| compound | symmetry | case | theory | remark | result | measured |
|---|---|---|---|---|---|---|
| rhombohedral ordered Si0.5Sn0.5 | R3m, no. 160 | - | PBE | - | volume 27.7 Å³ per atom | - |
| cubic FeCo3 | Pm-3m, no. 221 | - | LDA | - | energy of formation 0.03 eV per atom | - |
| hcp Fe | P6_3/mmc, no. 194 | - | PBEsol | without LO-TO splitting | top optical phonon 341 cm⁻¹ | - |
| ordered W0.5Mo0.5Se2 | - | two-dimensional (2D) nanosheet | r2SCAN | doubtful: it includes the strain energy of another functional's geometry | energy of formation -0.67 eV per atom | - |
| α-quartz GeO2 | P3121 | - | r2SCAN | - | energy relative to the P3221 structure 0.00 meV/atom | - |
| monoclinic ordered Sc0.8Al0.2N | C2/m, no. 12 | +3% biaxial strain in the (010) plane | PET-OMAD-S (machine-learned potential) | - | volume 11.1 Å³ per atom | - |
| hcp Al | P63/mmc | - | PBEsol | - | density of states within about 0.2 eV of the Fermi level 0.420 states/eV per atom; mean Fermi velocity 14.65 10⁵ m/s; shear modulus (Hill average) 21.12 GPa; Young's modulus (Hill average) 58.23 GPa; elastic constant C11 126.8 GPa; elastic constant C12 63.25 GPa | Al (Fm-3m): shear modulus 26.1 GPa (293 K), Young's modulus 71 GPa (in tension) |
| tetragonal MgAlCH | P4/mmm, no. 123 | +1.5% uniaxial strain along [110], other dimensions held | RPBE | without LO-TO splitting | top optical phonon 889 cm⁻¹ | - |
| berlinite AlPO4 | P3_121, no. 152 | +2% biaxial strain in the (0001) plane, other dimensions held | PBE | doubtful | hole mass (harmonic mean over directions) 3.943 m_e | - |
| orthorhombic ZrAl2CaO6 | Imm2, no. 44 | - | MACE-MPA-0 (machine-learned potential) | - | volume 10.3 Å³ per atom | - |
| orthorhombic Co2Mn2N | Cmmm, no. 65 | - | LDA | - | net moment 1.30 μB per atom | - |
| cubic CsSnCl3 | Pm-3m | - | PBE+SOC | - | volume 35.9 Å³ per atom | volume 33.35 Å³/atom (diffraction) |
| NaSn3 | Pm-3m | +2.4% uniaxial strain along [001], other dimensions held | PBEsol | without LO-TO splitting | top optical phonon 168 cm⁻¹ | - |
| cubic Sc2Ge2O7 | Fd-3m, no. 227 | +1.6% biaxial strain in the (111) plane, other dimensions held | rigid-ion Morse (force field) | - | energy relative to the unstrained cell 7.424 meV/atom; mean in-plane stress, positive in tension 6.790 GPa | - |
| monoclinic VScAs2Cl2 | Pm, no. 6 | - | r²SCAN+rVV10 | - | mean electron mass 5.35 electron masses | - |
| monoclinic Mo2WTa | P2/m, no. 10 | +2% biaxial strain in the (001) plane | PET-OMAD-S (machine-learned potential) | - | volume 16.2 Å³ per atom | - |
| hexagonal ordered In0.5Ga0.5S | P-6m2, no. 187 | +4.5% biaxial strain in the (0001) plane | PBE+D3(BJ) | - | calculated band gap 0.26 eV | - |
| cubic AlIr4Zr | F-43m, no. 216 | - | LDA | - | calculated band gap 0.00 eV | - |
| LuIn3 | Pm-3m | -3.6% biaxial strain in the (001) plane | r2SCAN | - | volume 22.8 Å³ per atom | unstrained LuIn3 (Pm-3m): volume 23.59 Å³/atom (diffraction) |
| orthorhombic ordered Sn0.5Ge0.5O2 | Immm, no. 71 | - | MACE-MPA-0 (machine-learned potential) | - | energy relative to the Cmmm order -1.846 meV/atom | - |
| fluorite-type HgF2 | - | at 2.5 GPa | PBE+D3(BJ) | doubtful | static permittivity 10.5 | - |
| willemite-II Si3N4 | - | at 10 GPa | PBE | - | volume 9.4 Å³ per atom | Si3N4 (P63/m) at ambient pressure: volume 10.39 Å³/atom (200 K, diffraction) |
| orthorhombic WVO4 | Cmmm, no. 65 | - | PBEsol | not the ground state | energy of formation -2.24 eV per atom | - |
| monoclinic GaAlO3 | C2/m, no. 12 | - | PBEsol | - | mean electron mass 0.32 electron masses | - |
| tetragonal NiBa3P2O | P4/mmm, no. 123 | - | PET-OMat-S (machine-learned potential) | - | lowest optical phonon at the zone centre (negative if imaginary) -113.1 cm⁻¹ | - |
| ScBi2FeO6 | R3 | +0.75% biaxial strain in the (0001) plane | HSE06 | not the ground state | calculated band gap 3.50 eV | - |
| Pb3HfTi2O9 | P4mm | - | PBE | - | mean electron mass 0.93 electron masses | - |
| rhombohedral In6GaP7 | R3m, no. 160 | - | LDA | - | mean electron mass 0.05 electron masses | - |
| hexagonal K3Cl2I | P-6m2, no. 187 | at 8 GPa | LDA | - | static permittivity 4.3 | - |
| rock-salt SiC | - | - | PET-MAD-S 1.6 (machine-learned potential) | - | energy relative to the P63mc (form 1) structure 795.8 meV/atom | - |
| Mo4SSeTe6 | P3m1 | - | rev-vdW-DF2 | - | lattice constant a 3.457 Å; lattice constant c 27.44 Å; density 7.369 g/cm³; mean distance to the nearest neighbour 2.652 Å | - |
| cubic Pt7Cu | Fm-3m, no. 225 | +1% uniaxial strain along [110] | GFN1-xTB (tight binding) | - | energy relative to the unstrained cell 0.101 meV/atom; uniaxial stress, positive in tension 0.227 GPa | - |